r2SCAN run on rhombohedral Sr3CoIrO6 (R-3c) (remark: doubtful: the run may have ended in a false, metastable or unconverged electronic or spin state) finished: near-Fermi-level density of states (DOS, window half-width ≈ 0.4 eV) = 0.383 states/eV per atom, spin polarization near the Fermi level = -84.75 %, largest on-site spin moment = 2.708 μ_B; vs experiment: ordered moment = 3.6 μB (for Co, 4 K, neutron powder diffraction)